Simulation summary

When BN (F-43m) is measured, the volume is 5.91 Å³/atom (diffraction). We ran GFN1-xTB (tight binding) on cubic boron nitride and found that its mean atomic volume is 5.9 A^3/atom. When pyrite-type GeN2 is calculated with DFT (r2SCAN), the CBM effective mass is 0.51 m_e.